Simulation summary

1. hexagonal Ni5Sc (P6/mmm), -1.6% uniaxial strain along [0001]: RPBE volume 13.2 Å³ per atom [expt.: unstrained Ni5Sc (P6/mmm): volume = 12.34 Å³/atom (diffraction)]
2. cubic Br3CsSn, -2% uniaxial strain along [110]: PBE volume 41.1 Å³ per atom
3. TiMoSTe3 (P3m1), -2.25% uniaxial strain along [0001]: rev-vdW-DF2 energy relative to the unstrained cell 1.748 meV/atom, uniaxial stress, positive in tension -1.013 GPa
4. MoSnS3Se (P3m1): LDA (remark: doubtful: it includes the strain energy of another functional's geometry) formation energy -0.49 eV per atom
5. TaNbC (P3m1), P3m1 order with 10% unlike pairs: r2SCAN density of states within about 0.4 eV of the Fermi level 0.322 states/eV per atom
6. rhombohedral ordered AlAs0.5Sb0.5 (R3m), +2% biaxial strain in the (11-20) plane: PBE energy relative to the unstrained cell 7.602 meV/atom, mean in-plane stress, positive in tension 2.277 GPa
7. cubic CdLa2S4 (Fd-3m): optB88-vdW formation energy -1.85 eV per atom
8. hcp Zn (P63/mmc), +2% uniaxial strain along [0001], other dimensions held: PBE density of states within about 0.2 eV of the Fermi level 0.189 states/eV per atom